monoclinic Bi3SbTe6 [Pm] (-1.5% biaxial strain in the (001) plane) was studied in PBEsol+D3(BJ), where its calculated lowest direct band-gap energy E_dir equals 0.286 eV.

Experimentally, unstrained TiSrO3 (Pm-3m) has a band gap of 3.1 eV (powder, diffuse reflectance). Within r2SCAN0, cubic TiSrO3 [Pm-3m] (+1.5% uniaxial strain along [001]) is found to have a calculated band-gap energy of 4.2 eV.

Within SevenNet-l3i5 (machine-learned potential), MnFe2PtB2 [Cmm2] (remark: without LO-TO splitting) is found to have a highest phonon wavenumber at q = 0 (without LO–TO splitting) of 597 cm-1.

Within r2SCAN meta-GGA, monoclinic ZrW3Si5 [Cm] is found to have an average distance from the Zr site to its 4 nearest neighbors of 2.595 angstrom.

Measurements on VMgNa2F7 (Imma) find a = 7.24, b = 10.3, c = 7.45 Å (powder, on the paper's own axes). Within PBE+U, orthorhombic VMgNa2F7 [Imma] is found to have a unit-cell parameter a of 7.314 angstrom, a b lattice parameter of 10.43 angstrom and a c of 7.570 angstrom.

Experimentally, Ge2N2O (Cmc21) has a volume of 13.68 Å³/atom (diffraction). Within SevenNet-0 (machine-learned potential), orthorhombic Ge2N2O [Cmc2_1] is found to have a mean atomic volume of 14 Å³ per atom.

A sheet of H2MnO2 (+1% biaxial strain in its plane) was studied in PBE+D2, where its total magnetic moment per atom equals 1.0 Bohr magnetons per atom.

Within DFT (PBEsol), cubic SnTe [Fm-3m] (on the lattice of GeTe) is found to have a nearest-neighbor distance averaged over all atoms of 2.950 angstrom and an average distance from the Sn site to its 6 nearest neighbors of 2.950 angstrom.